Calculated properties

## Cs1 Ga1 Hf2 Si9 Te2 Ti4 [No. 44]
r²SCAN+rVV10 results
energy of formation: -0.67 eV/atom

## Mo1 O5 Si1 [No. 62]
r²SCAN+U+rVV10 results
energy of formation: -2.33 eV/atom

## Ge1 In2 K2 Se6 [No. 9]
r²SCAN+rVV10 results
energy of formation: -0.88 eV/atom

## β-pentalithium aluminate
r²SCAN results
energy of formation: -2.39 eV/atom

## Ca1 Na1 Sb1 [No. 216]
r²SCAN results
energy of formation: -0.96 eV/atom

## Co7 Cs16 Li16 O32 P1 [No. 1]
r²SCAN+U results
energy of formation: -1.72 eV/atom

## Ba2Sc8Mg7Zr16C19 [P3m1]
r²SCAN results
energy of formation: -0.71 eV/atom

## RePt2 [Immm]
r²SCAN results
energy of formation: -0.11 eV/atom

## Al1 Ge1 Li1 N4 Si1 [No. 7]
r²SCAN results
energy of formation: -1.06 eV/atom

## Fe2 Ge1 [No. 164]
r²SCAN results
energy of formation: 0.07 eV/atom

## Al3 H3 N4 [No. 4]
r²SCAN results
energy of formation: -1.09 eV/atom

## Ca1 Mg1 O6 Pb1 W1 [No. 7]
r²SCAN+rVV10 results
energy of formation: -2.59 eV/atom

## Ac2MgSiN4 [P21/m]
r²SCAN+rVV10 results
energy of formation: -1.44 eV/atom

## Al1 As2 Cs1 S5 [No. 1]
r²SCAN results
energy of formation: -0.79 eV/atom

## Cu3 S3 Y1 [No. 62]
r²SCAN results
energy of formation: -0.95 eV/atom

## WO3 [P-3c1]
r²SCAN results
energy of formation: -2.31 eV/atom
experimental value: WO3 (P21/c): formation enthalpy = -842.9 kJ/mol

## Nb1 Rb1 Te2 [No. 194]
r²SCAN+rVV10 results
energy of formation: -0.76 eV/atom

## Br2 Cl1 F1 Zn2 [No. 36]
HSE06 results
energy of formation: -1.43 eV/atom

## In2 Ni3 Sb1 [No. 191]
r²SCAN results
energy of formation: -0.17 eV/atom

## Ge1 Mn1 Pa1 [No. 62]
r²SCAN results
energy of formation: -0.43 eV/atom

## Ag4 Sn3 Te8 Ti1 [No. 166]
r²SCAN results
energy of formation: -0.25 eV/atom

## B2 K2 O5 Zn1 [No. 15]
r²SCAN results
energy of formation: -2.28 eV/atom

## N9 Sc5 Zn6 [No. 166]
r²SCAN results
energy of formation: -1.10 eV/atom

## Ba6 Cs1 O21 Zr7 [No. 148]
r²SCAN results
energy of formation: -3.46 eV/atom

## Ca6SnTe7F42 [R3]
r²SCAN results
energy of formation: -2.81 eV/atom

## Ba1 P4 Rh2 [No. 70]
r²SCAN results
energy of formation: -0.84 eV/atom

## F24 P8 Pt1 Tc1 [No. 215]
r²SCAN+rVV10 results
energy of formation: -2.41 eV/atom

## Cu1 N3 Si2 [No. 9]
r²SCAN results
energy of formation: -0.82 eV/atom

## Ag15 N32 P15 Si1 Zn1 [No. 1]
r²SCANh results
energy of formation: -0.23 eV/atom

## F32 Ge1 Sr3 Y8 [No. 6]
r²SCAN0 results
energy of formation: -4.36 eV/atom

## Mo2 O9 Tl6 [No. 225]
r²SCAN results
energy of formation: -1.41 eV/atom

## Ba7Ca8ZnO16 [P21]
r²SCAN0 results
energy of formation: -2.82 eV/atom